monoclinic Si (silicon) (C2/m) | PBE | theoretical lowest direct band-gap energy E_dir: 0.531 eV; vs lab value: Si (Fd-3m): smallest direct gap 3.4 eV (298 K, at Γ)
AlBNP (P-6m2), +1.5% biaxial strain in the (0001) plane, other dimensions held | PBE+D3 | theoretical lowest direct band-gap energy E_dir: 0.886 eV
Sb2STe2 (Cm) | HSE06@PBE | theoretical lowest direct band-gap energy E_dir: 0.570 eV
anatase-type SnO2 (I41/amd) | PBE0@PBE | theoretical lowest direct band-gap energy E_dir: 4.034 eV; vs lab value: SnO2 (rutile, P42/mnm): band gap 3.5 eV
trigonal PbHf₂SiO₈ (P3m1), at 8 GPa | PBE | theoretical lowest direct band-gap energy E_dir: 2.757 eV
Cd2SnZnO4 (Pm) | revPBE+D3(BJ) (remark: doubtful: the gap is so narrow that the bands may be crossed or inverted) | theoretical lowest direct band-gap energy E_dir: 0.857 eV
orthorhombic LaAlZrO₅ (Amm2), at 6 GPa | r²SCAN | theoretical lowest direct band-gap energy E_dir: 4.052 eV
BiSbS₃, atomically thin sheet | PBEsol | theoretical lowest direct band-gap energy E_dir: 1.200 eV
tetragonal Pb₃Zr₂S₇ (I4/mmm) | LDA | theoretical lowest direct band-gap energy E_dir: 0.946 eV
trigonal CdZnS₂ (P3m1), -3.6% uniaxial strain along [1-100] | r²SCAN | theoretical lowest direct band-gap energy E_dir: 1.848 eV
trigonal Ga₄SeS₃ (P3m1) | HSE06@PBE | theoretical lowest direct band-gap energy E_dir: 2.231 eV
orthorhombic LiCaF₃ (Cmcm) | HSE06@PBE | theoretical lowest direct band-gap energy E_dir: 8.782 eV
monoclinic Zr₄SSe₇ (Pm) | r2SCAN+D3(BJ) | theoretical lowest direct band-gap energy E_dir: 0.680 eV
hexagonal In₂SeS (P6̄m2), +0.75% biaxial strain in the (0001) plane | PBE0@PBE | theoretical lowest direct band-gap energy E_dir: 1.705 eV
α-NaAlO2 (R-3m) | r²SCAN | theoretical lowest direct band-gap energy E_dir: 5.913 eV
orthorhombic MgZnO₂ (Pmn2₁) | PBEsol | theoretical lowest direct band-gap energy E_dir: 1.774 eV; vs lab value: MgZnO2 (alloy, P63mc): band gap 4.5 eV (film)